When BaSr2Ca4 [#156] is calculated with PBEsol (remark: without LO-TO splitting), the highest Γ-point phonon frequency is 142 1/cm. We ran PBEsol on a (0001) film of MgAg3In3 (about 11 Å thick (on the ordered crystal's own axes), with Sn for the outermost In) and found that its average nearest-neighbor distance is 2.861 Å, its thickness d from the bottommost to the topmost atom is 9.610 Å and its shortest interatomic distance between a substituted site and the remainder of the film is 2.851 Å. When the neutral point defect Ga_{In} (next to 4 Sb) in In4GaAs2Sb3 [#119] (30-atom host supercell) is calculated with HSE06, the computed energy of the lowest unoccupied state relative to the highest occupied state is 0.091 eV. We ran HSE12s on Y3MoC3 [#63] and found that its electronic density of states near the Fermi level (within about 0.4 eV) is 0.374 states/eV per atom. We ran SG4 on a neutral Sn vacancy in HfSnS2 [R-3m] (36-atom cell) and found that its electronic density of states near the Fermi level (within about 0.4 eV) is 0.404 states/eV per atom. When the neutral point defect Va_{Ag} (4-fold site) in Sr2MgAg3Bi4 [#115] (30-atom host supercell) is calculated with r2SCAN, the mean radial shift ⟨Δr⟩ of the defect's first neighbours (negative if inward) is -0.158 Å and the largest displacement of a host atom is 0.191 Å. We ran rVV10 on Pt4S2Se3Te3 [Cm] and found that its E_f is -0.34 eV/atom. When the (111) surface of Sc2Ni6B [Fm-3m] (17.3 Å film) is calculated with HSE06, the electronic density of states near the Fermi level (within about 0.2 eV) is 0.399 states/eV per atom. We ran HISS on a CaPtP(110) slab [#26] (7.7 Å thick film) and found that its computed band gap is 0.37 eV. When the point defect In_{Hf} in Hf4Co7Ge6 [#229] (substitution level 1/8) is calculated with HSE12s, the electronic density of states near the Fermi level (within about 0.4 eV) is 0.413 states/eV per atom. We ran PET-OMat-S (machine-learned potential) on V3Mo2Pd [#123] and found that its E_f is -0.11 eV/atom. When ScZrTi2P2 [#107] is calculated with MACE-MPA-0 (machine-learned potential), the E_f is -1.16 eV/atom. We ran PBEsol+D3(BJ) on Ba2AuN [#160] and found that its directionally averaged hole effective mass (harmonic mean) is 1.079 m_0. We ran vdW-DF2 on Y6ZnSe5 [C2/m] and found that its electronic density of states near the Fermi level (within about 0.4 eV) is 0.408 states/eV per atom. When WCo3Al2 [#123] is calculated with LDA, the computed band gap is 0.00 eV. When the point defect Te_{Br} in NaHClBr [#8] (substitution level 1/9) is calculated with HSE06, the computed widest band gap in the vicinity of the Fermi level is 2.772 eV, the computed energy of the lowest unoccupied state relative to the highest occupied state is 1.838 eV, the total magnetization of the cell is 1 Bohr magnetons and the maximum spin magnetic moment on a single atom is 0.606 Bohr magnetons. When Hf2Zr2N3 [#2] is calculated with r2SCAN, the a-axis length is 3.247 Å, the b-axis length is 5.536 Å and the unit-cell parameter c is 5.632 Å. We ran r2SCAN+SOC on the point defect Ba_{K} (12-fold site) in K8Na3Tl13 [#166] (substitution level 1/8) and found that its substitution energy E_sub is -0.51 eV. We ran HSE06 on the point defect Zn_{Ta} (site 1 of 2) in bismuth tantalate [#2] (substitution level 1/4) and found that its computed widest band gap in the vicinity of the Fermi level is 1.915 eV, its computed energy of the lowest unoccupied state relative to the highest occupied state is 0.953 eV, its total magnetization of the cell is 1 Bohr magnetons and its maximum spin magnetic moment on a single atom is 0.178 Bohr magnetons. When undoped BiTaO4 (P-1) is measured, the band gap is 3.06 eV (powder, UV-vis diffuse reflectance). When the neutral point defect H_{i} in HfRuPdGa [#119] (32-atom cell, μi = μi(pure element)) is calculated with PET-MAD-S 1.6 (machine-learned potential), the E_f is 0.47 eV. When the neutral point defect Rh_{Y} in YRh2Sn [#194] (32-atom host supercell) is calculated with HISS, the electronic density of states near the Fermi level (within about 0.4 eV) is 0.449 states/eV per atom. When a GaAl2As3(10-10) slab [#186] (6.9 Å thick film) is calculated with r2SCAN, the electron affinity χ is 3.76 eV. We ran SevenNet-l3i5+D3(BJ) (machine-learned potential) on the point defect O_{F} (next to 2 Cd) in Rb2MgCdF6 [#123] (substitution level 1/18) and found that its substitution energy E_sub is 3.96 eV. When a neutral Ca vacancy in CaLaAl2Si2 [P-3m1] (24-atom cell, from the pure elements) is calculated with r2SCAN, the E_f is 2.93 eV.